1. rhombohedral MnCoFe6 [R-3m, #166]: PBEsol theoretical band gap 0.00 eV
2. rhombohedral YAlO3 [R-3, #148], pressure: 4.5 GPa: PBEsol volume 10.9 Å³ per atom; vs measured: YAlO3 (P63/mmc) at ambient pressure: volume 12.34 Å³/atom (diffraction)
3. spinel LiCr2O4, in the LiMo2O4 lattice: PBEsol mean distance to the nearest neighbour 1.964 Å, mean distance from the Cr site to its 6 nearest neighbours 1.958 Å
4. rhombohedral ordered In0.5GaAl0.5O3 [R3, #146], +1% (0001) biaxial strain: SevenNet-0 (machine-learned potential) energy relative to the unstrained cell 2.516 meV/atom, mean in-plane stress, positive in tension 3.839 GPa